First-principles data

| formula | space group | system | theory | volume [Å³/atom] | expt. |
|---|---|---|---|---|---|
| NiSeO3F | P21/c, #14 | - | PBE+U | 12.9 | - |
| PbSnP2 | R3m, #160 | +3% biaxial strain in the (0001) plane | LDA | 31.0 | - |
| CoNi4Si10 | I4/m | - | PBEsol | 12.8 | - |
| TaCr4C5 | R-3m | - | PBEsol | 8.7 | - |
| In2GaN3 | P3m1, #156 | - | PBEsol | 14.4 | - |
| Ba2TiVS6 | P-3m1 | -2% biaxial strain in the (0001) plane | SevenNet-0 (machine-learned potential) | 22.4 | - |
| AgInS2 (silver indium sulfide) | Pna21, #33 | - | SevenNet-l3i5 (machine-learned potential) | 25.4 | volume 24.22 Å³/atom (diffraction) |
| CO2 (carbon dioxide) | P6222, #180 | at 12 GPa | LDA | 7.6 | CO2 (Pa-3) at ambient pressure: volume 14.82 Å³/atom (150 K, diffraction) |
| wurtzite SiGe | P63mc | - | PBE | 22.1 | - |
| SnSSe | R3m | - | PBE+D3(BJ) | 22.9 | - |
| Zn6STe5 | Cm, #8 | - | Stillinger-Weber (force field) | 26.8 | - |
| SrMnPb2 | P4/nmm | - | PBE | 31.0 | - |